TiB [Pnma, #62], (001) slab, film 6.7 angstroms in thickness; GGA-PBE (remark: doubtful: it includes the strain energy of another functional's geometry); surface energy σ 3.14 J/m2
HfSiS [P4/nmm], neutral Si interstitial, under -1% of biaxial strain in the (001) plane, 24-atom cell, from the pure elements; MACE-MPA-0 (machine-learned potential); formation energy E_f 3.58 eV
cubic CdSe [F-43m, #216], substitutional Mn on the Cd site (MnCd), sublattice concentration 1/16; PET-OMat-S (machine-learned potential); substitution energy 0.41 eV
GaAl3B2N6 [Cm], Zn substituting for Al (site 3 of 3), 1 in 9; GGA-PBE (remark: doubtful: it includes the strain energy of another functional's geometry); substitution energy 4.19 eV
Mg2Cd2SeTe3 [C2]; MACE-MPA-0 (machine-learned potential); formation energy from the elements -0.75 eV atom⁻¹
Ti4C3 [R-3m], Zn substituting for Ti (site 2 of 2), 1 in 16; optB88-vdW; density of electronic states g(E) within roughly 0.4 eV on either side of the Fermi level 0.537 states/eV per atom
W2Mo2S5Se3 [Pm, #6]; PBE+D3(BJ); cell parameter a 5.531 Å; unit-cell edge length b 3.199 Å; unit-cell parameter c 12.43 Å
AlNO4 [I-4, #82], (100) slab, film 6.9 angstroms in thickness; GGA-PBE; mean nearest-neighbour distance 1.411 Å; vertical distance between the film's topmost and bottommost nuclei 8.394 Å; shortest interatomic distance 1.209 Å
kesterite-type Cu2ZnSnS4, substitutional Cd on the Zn site (CdZn), sublattice concentration 1/4; GGA-PBEsol; substitution energy 0.48 eV
Co, (001)-oriented slab, ca. 9 Å thick, outermost cobalt exchanged for ruthenium; RPBE; net magnetic moment μ 0.91 μB/atom
monoclinic HfO2 [P21/c, #14], (010) slab, film 5.2 angstroms in thickness; GGA-PBEsol; surface energy σ 2.69 J/m2
CaCd2C3N6 [C2/m], (010) surface, 16.0 Å film; CHGNet 0.3.0 (machine-learned potential); surface energy σ 0.23 J/m2
MgCd3ZnTe5 [R3m, #160]; PBEsol+D3(BJ) (remark: doubtful: it includes the strain energy of another functional's geometry); formation energy from the elements -0.29 eV atom⁻¹
α-PtO2 [P-3m1, #164], two-dimensional (2D) nanosheet, 3 monolayers; rev-vdW-DF2; VBM depth below vacuum 7.20 eV
hexagonal diamond (C); r²SCAN; average volume per atom 5.7 Å3/atom; vs measured: volume 5.56 Å³/atom (diffraction)
Bi2Se [P-3m1, #164], substitutional Mo on the Bi site (MoBi) (site 2 of 4), 12.5% Mo doping; GGA-PBEsol (remark: doubtful: the run may have ended in a false, metastable or unconverged electronic or spin state); density of electronic states g(E) within roughly 0.4 eV on either side of the Fermi level 0.715 states/eV per atom; net spin magnetisation per cell 0.046 μB; maximum spin magnetic moment on a single atom 0.039 μB
TiMoN2O2 [C2/m, #12], (001) slab, film 6.3 angstroms in thickness; GGA-PBEsol; conduction band minimum below the vacuum level 5.02 eV
beta-LiGaO2; r²SCAN; hole eff. mass (directional harmonic avg.) 1.155 mₑ
Ti3SnS8 [P-3m1, #164], two-dimensional (2D) nanosheet, 1L nanosheet; PBE+rVV10L (remark: doubtful: it includes the strain energy of another functional's geometry); formation energy from the elements -1.03 eV atom⁻¹
Li4OI2 [I4/mmm, #139], two-dimensional (2D) nanosheet, 2 monolayers; PBE+D3(BJ); VBM depth below vacuum 5.99 eV
V5B2Si T2 phase, substitutional Cl on the B site (Cl(B)), 12.5% Cl doping; LDA; density of electronic states g(E) within roughly 0.4 eV on either side of the Fermi level 0.445 states/eV per atom
rock-salt SrTe [Fm-3m]; HSE06+D3(BJ); calculated lowest direct band-gap energy E_dir 3.240 eV; vs measured: smallest direct gap 3.6 eV (optical spectroscopy)
CdZnTe2 [P3m1, #156], (11-20) slab, film 4.5 angstroms in thickness; PBE+D3(BJ); conduction band minimum below the vacuum level 2.82 eV
PdAu3 [C2/m], (100) surface, 14.1 Å film; PET-MAD-S 1.6 (machine-learned potential); surface energy σ 1.09 J/m2